Simulation summary

Within HSE, Zn4GeSb3 in Pm-3m is found to have a theoretical energy band gap of 0.00 eV.
TaZr5SiC3 in P3m1 (on the lattice of Ti5TaSiC3) was studied in r²SCAN, where its reflectance R at λ = 589 nm equals 49.40 %, its refractive index at a wavelength of 589 nm equals 3.248, its extinction coefficient k at 589 nm equals 2.763, its refractive index at a wavelength of 193 nm equals 1.746 and its extinction coefficient k at 193 nm equals 2.291.
Within MACE-MPA-0 (machine-learned potential), ScYAsSb in R3m is found to have a Voigt–Reuss–Hill shear modulus of 42.49 GPa, a Young's modulus (Voigt–Reuss–Hill average) of 105.9 GPa, a C11 of 121.3 GPa, a C12 of 36.57 GPa, a C13 of 49.56 GPa and a C33 of 113.0 GPa.
Within GGA-PBEsol, Mg2Pb2S2TeSe in Pm is found to have an enthalpy of formation of -0.75 eV atom⁻¹.
Ag2Au2Ti7Zr in I4mm was studied in SevenNet-l3i5 (machine-learned potential), where its V/N equals 17.8 Å3/atom.
Within r2SCAN+SOC, WAs in Cmcm is found to have a theoretical energy band gap of 0.00 eV.
Within r²SCAN, In4GaAlN3As3 in Cm is found to have a V/N of 19.5 Å3/atom.
Within SevenNet-l3i5 (machine-learned potential), CuGeO3 in R3c is found to have a K0 of 192 GPa. In experiments on CuGeO3 (Pmma), the bulk modulus is 40 GPa (energy-dispersive synchrotron X-ray diffraction).
Sn3Pd2 in P63/mmc (-1.5% biaxial strain in the (10-10) plane) was studied in r²SCAN, where its mean density of states in a window of roughly ±0.2 eV centred on EF equals 0.302 states/eV per atom, its E(ε) − E(0) equals 4.211 meV per atom and its mean in-plane stress σ∥ (positive = tensile) equals -1.983 GPa.
Within GGA-PBEsol, In5CN4 in I4/m is found to have a V/N of 12.7 Å3/atom.
dialuminium titanium pentaoxide (Al2TiO5) in Pnnm (at 20 GPa) was studied in r²SCAN, where its V/N equals 10.5 Å3/atom.
Within GGA-PBEsol, MgCa3O12 in C2 is found to have a V/N of 11.3 Å3/atom.
Within r²SCAN, CdZnSr4O6 in C2/m (at 2 GPa) is found to have a V/N of 15.4 Å3/atom.
Within r²SCAN, PbHf4C2As in P-6m2 is found to have a mean density of states in a window of roughly ±0.2 eV centred on EF of 0.261 states/eV per atom.
Within HSE, PbHgSe2 in P-4m2 (on the lattice of HgPbS2) is found to have an average nearest-neighbour interatomic distance of 2.654 Å and a ⟨d⟩ from the Se site to its 4 NNs of 2.715 Å.
C16H10ZnN4O2 in P-1 (at 2 GPa) was studied in optB88-vdW, where its theoretical energy band gap equals 2.37 eV.
SiC2O4 in C2/c was studied in HSE06+BSE, where its exciton binding energy (lowest direct state) equals 1.553 eV and its energy of the first bright exciton equals 1.290 eV.
Within HSE, Nb2BiInO8 in I-4 is found to have an enthalpy of formation of -2.22 eV atom⁻¹.
layered perovskite Sr2MoO4 in I4/mmm (+1% uniaxial strain along [001]) was studied in GGA-PBEsol, where its V/N equals 13.9 Å3/atom.
Within r²SCAN, defect chalcopyrite cadmium aluminum selenide in I-4 (+0.8% biaxial strain in the (001) plane) (remark: doubtful) is found to have a hole effective mass (harmonic mean over directions) of 1.191 m_0.
Within r²SCAN, MoNbBa2O6 in Fm-3m (at 10 GPa) (remark: not the ground state) is found to have a mean density of states in a window of roughly ±0.2 eV centred on EF of 0.306 states/eV per atom and a near-EF spin polarization of 41.39 %.
Ge4Sb2S7 in R-3m was studied in rev-vdW-DF2 (remark: doubtful), where its hole effective mass (harmonic mean over directions) equals 0.210 m_0.
Within OFR2, Hf5Fe in C2/m (+1% uniaxial strain along [001]) is found to have a mean density of states in a window of roughly ±0.2 eV centred on EF of 1.044 states/eV per atom.
Rb2Cd2SbBi in P4mm (on the lattice of Rb2Cd2AsBi) was studied in PET-MAD-S 1.6 (machine-learned potential), where its Voigt–Reuss–Hill shear modulus equals 13.19 GPa, its Young's modulus (Voigt–Reuss–Hill average) equals 34.35 GPa, its C11 equals 54.66 GPa, its C12 equals 12.61 GPa, its C13 equals 20.03 GPa and its C33 equals 45.00 GPa.
Sn4Rh4La3 in Immm was studied in BEEF-vdW, where its mean density of states in a window of roughly ±0.4 eV centred on EF equals 0.704 states/eV per atom.
Ir7Sb in Fm-3m (on the lattice of Pt7Sb) was studied in GGA-PBEsol, where its mean density of states in a window of roughly ±0.2 eV centred on EF equals 0.838 states/eV per atom.
SnTa3 in Pm-3n (+3% uniaxial strain along [111], other dimensions held) was studied in r²SCAN, where its mean density of states in a window of roughly ±0.2 eV centred on EF equals 1.024 states/eV per atom, its E(ε) − E(0) equals 10.77 meV per atom and its uniaxial stress (+ tensile, − compressive) equals 5.932 GPa.
Ba2ZnAl in Imm2 (-2.25% biaxial strain in the (100) plane, other dimensions held) was studied in optB88-vdW, where its mean in-plane stress σ∥ (positive = tensile) equals -1.653 GPa.
Ta6V2Pd in Immm was studied in r²SCAN, where its a equals 3.294 Å, its b-axis length equals 9.474 Å, its c equals 9.603 Å, its mass per unit volume equals 14.34 g/cm³ and its average nearest-neighbour interatomic distance equals 2.749 Å.
germanium disulphide (GeS2) in P42/nmc (at 3 GPa) was studied in rVV10 (remark: doubtful), where its hole effective mass (harmonic mean over directions) equals 1.270 m_0.
Within r²SCAN, ZrTaRu2 in P4/mmm (+2.4% uniaxial strain along [100]) is found to have a V/N of 16.5 Å3/atom.
SrGeF in R-3m was studied in MS2, where its hole effective mass (harmonic mean over directions) equals 0.957 m_0.